Simulation summary

compound, space group, case, observed, theory, remark, net spin moment [μ_B/atom]
D019 Fe3Ge, -, -, "saturation moment per atom 1.637 μB (hexagonal DO19, 5 K, VSM magnetometry)", WC, -, 1.61
RhCoPtAl, Pmmm, spins parallel, -, PBEsol, doubtful, 0.26